Mn₃Fe₃Sn₂ (P6̄m2, #187) | SevenNet-l3i5 (machine-learned potential) | lowest zone-center optical phonon frequency (negative if imaginary) 78.53 1/cm
ordered Mo₀.₇₅W₀.₂₅Se₂ (Pmm2, #25), under biaxial strain of +1.5% in the (010) plane | DFT-LDA | hole eff. mass (directional harmonic avg.) 0.809 mₑ
alpha-Ti, uniaxial [0001] strain of +1.5% | GGA-PBE | average volume per atom 17 Å3/atom; vs experiment: unstrained Ti (P63/mmc): volume 17.64 Å³/atom (diffraction)
zincblende AlP, +1.6% [110] uniaxial strain, lateral dimensions fixed | r²SCAN | lowest zone-center optical phonon frequency (negative if imaginary) 427.9 1/cm | average high-frequency dielectric constant 7.347 | isotropically averaged refractive index n(λ → ∞) 2.711; vs experiment: unstrained AlP (F-43m): electronic permittivity 7.54; unstrained AlP (zincblende, F-43m): refractive index 3 (300 K)
InCuO (C2/c, #15) | GGA-PBEsol (remark: doubtful) | lattice parameter b 6.526 Å
cadmium dolomite (Mg₀.₅Cd₀.₅CO₃) | MACE-MPA-0 (machine-learned potential) | formation energy -1.9 eV/atom
CaHfPt₂ (Amm2, #38) | vdW-DF-C09 | density of states within about 0.2 eV of the Fermi energy 0.505 states/eV per atom | ⟨vF⟩ 4.549 10⁵ m/s
Rh₃Si₂Se₂ (R3̄m, #166) | SevenNet-l3i5 (machine-learned potential) | formation energy -0.3 eV/atom